When Y2C (R-3m) is measured, the volume is 22.71 Å³/atom (diffraction). LDA gives Y₂C electride [R-3m, #166] a volume of 21.5 Å³/atom.